DFT results

AgIr2Sn2 [P-3m1] by r²SCAN → mean density of states in a window of roughly ±0.2 eV centred on EF 0.466 states/eV per atom, isotropically averaged Drude plasma energy 5.872 eV, unscreened plasma energy in the basal plane 6.515 eV, intraband plasma energy for polarisation parallel to the c axis 4.309 eV, direction-averaged ρλ 11.01 10⁻¹⁶ Ω m², basal-plane ρλ 8.884 10⁻¹⁶ Ω m²
Ti6PdAg [Pm-3] by LDA → average volume per atom 15 A^3/atom
ZrS2 [R-3m], P = 2 GPa by rev-vdW-DF2 (remark: without LO-TO splitting) → ω_max(Γ) 327 1/cm; vs experiment: ZrS2 (P-3m1) at ambient pressure: highest zone-centre phonon 335 cm⁻¹ (Raman at room temperature)
Ge2STe [Cm], ε_biax = -1% in the (001) plane by r2SCAN0 → calculated band gap 1.3 eV
Rh3PtGa2 [P2/m] by r²SCAN → d_min(Pt–first shell) 2.636 Å, longest Pt bond length in the first coordination shell 2.852 Å
Cd2SeTe [I-42d], P = 1.5 GPa by r2SCAN+SOC → calculated direct band gap 0.939 eV
CsAgMgTe2 [I-4m2], ε = +3% along [100], all other strain components zero by r²SCAN → lowest optical phonon frequency at Γ (imaginary shown as negative) 39.72 1/cm, mean electronic dielectric constant ε∞ 5.302, orientationally averaged refractive index in the long-wavelength limit 2.303
CsKCa2P2 [P4mm] by PET-OMAD-S+D3(BJ) (machine-learned potential) → formation energy -0.9 eV per atom